[MACE-MPA-0 (machine-learned potential)] SrMg2Hg6 in Immm (remark: doubtful: it relaxed to a cell whose proportions differ from the given one's by over 8%): energy of formation = -0.23 eV/atom
[DFT (r2SCAN)] La3TiSb5 in P63/mcm: volume = 28.1 Å³/atom
[DFT (PBEsol)] CuAl2-type iron digermanide: calculated band gap = 0.00 eV; vs expt.: band gap 0 eV (metallic, no gap)
[SevenNet-0 (machine-learned potential)] Mn3Mg4S6Se in R3m, no. 160: energy of formation = -1.01 eV/atom
[DFT (PBEsol)] ordered Mo0.5W0.5O3 in P4mm, no. 99, biaxial ε∥ = -1%, (001) plane (remark: without LO-TO splitting): top optical phonon = 1042 cm-1
[DFT (r2SCAN)] TaV5SiC3 in P3m1, no. 156: volume = 11.9 Å³/atom
[PET-MAD-S 1.6 (machine-learned potential)] TlLa2NaSe3S in P1, no. 1: energy of formation = -1.87 eV/atom
[DFT (r2SCAN)] ordered Rb0.25Na0.75GaH in Pm, no. 6: lattice constant b = 4.520 Å, β of the conventional cell = 109.4 °, mean distance from the Na site to its first shell of neighbours = 2.896 Å